{"formula": "W2GeSi3", "sg": "P4mm", "xc": "MACE-MPA-0 (machine-learned potential)", "bulk modulus K [GPa]": 272}
{"formula": "Ga2InP3", "sg": "I-4m2", "case": "Sn-on-In substitution, 1 in 5", "xc": "r2SCAN", "lattice parameter a [angstrom]": 3.968, "lattice parameter c [angstrom]": 16.91, "average distance from the impurity site to the 4 nearest atoms [angstrom]": 2.538, "volume change per atom [%]": 0.883}
{"formula": "MgCdTe2", "sg": "R3m", "case": "neutral Cd-on-Te antisite (next to 1 Cd and 3 Mg), under -2% of biaxial strain in the (0001) plane ({111} on the underlying cubic axes), 28-atom cell, from the pure elements", "xc": "AM05", "remark": "doubtful: it includes the strain energy of another functional's geometry", "energy of formation [eV]": 3.77}
{"formula": "RuGe2", "sg": "Fm-3m", "xc": "PBE", "near-Fermi-level density of states (DOS, window half-width ≈ 0.2 eV) [states/eV per atom]": 0.801, "Fermi-surface average of vF [10⁵ m/s]": 4.596}
{"formula": "Ge3SSeTe", "sg": "Cm", "xc": "HSE06@PBE", "computed largest energy gap near the Fermi level [eV]": 0.607, "computed occupied-unoccupied gap [eV]": 0.607}
{"formula": "Ga3AlP4", "sg": "P-43m", "xc": "r2SCAN", "density [g/cm^3]": 3.674, "mean nearest-neighbour distance [angstrom]": 2.363, "lattice parameter a [angstrom]": 5.460, "mean nearest-neighbour (NN) distance of aluminum for a coordination number of 4 [angstrom]": 2.363, "mean nearest-neighbour (NN) distance of gallium for a coordination number of 4 [angstrom]": 2.365}
{"formula": "Al4Ni3Pt", "sg": "R3", "xc": "PBEsol", "lattice parameter a [angstrom]": 6.583, "lattice parameter c [angstrom]": 8.106}
{"formula": "SnSiO4", "sg": "I-4", "case": "(100) surface, 13.1 Å film", "xc": "r2SCAN", "E_surf [J/m^2]": 0.82}
{"formula": "MoGeSi", "sg": "I4mm", "case": "(110) surface, 4.6 Å film", "xc": "WC", "work function [eV]": 4.30}
{"formula": "Sn2Ni2TiHf (110)", "sg": "Pmn21", "case": "7.6 Å film", "xc": "PET-OMat-S (machine-learned potential)", "E_surf [J/m^2]": 1.92}
{"formula": "PtCoSi2", "sg": "Pmc21", "xc": "PET-OMat-S (machine-learned potential)", "mean atomic volume [Å³ per atom]": 13.5}
{"formula": "Ge2BiSbTe2Se3", "sg": "Cm", "xc": "HSE06", "remark": "doubtful: it includes the strain energy of another functional's geometry", "formation energy referenced to the Cm phases of Ge2BiSbTe5 and Ge2BiSbSe5 [meV atom⁻¹]": 9.507}
{"formula": "silicon disulfide", "case": "(110)-oriented film, about 10 Å thick, with Se for the outermost S", "xc": "HSE06@PBE", "computed bandgap [eV]": 3.14}
{"formula": "C54 titanium disilicide", "sg": "Fddd", "xc": "PBEsol", "lattice parameter a [angstrom]": 4.767, "length of lattice vector b [angstrom]": 8.186, "lattice parameter c [angstrom]": 8.514, "measured": "a = 4.8, b = 8.268, c = 8.552 Å (diffraction, on the paper's own axes)"}
{"formula": "RuIr", "sg": "P-6m2", "case": "(11-20) surface, 4.1 Å film", "xc": "PBEsol", "work function [eV]": 4.91}
{"formula": "Al2Ga2InSb5 (11-20)", "sg": "R3m", "case": "4.5 Å film", "xc": "PBE+D3", "remark": "doubtful: it includes the strain energy of another functional's geometry", "E_surf [J/m^2]": 0.54}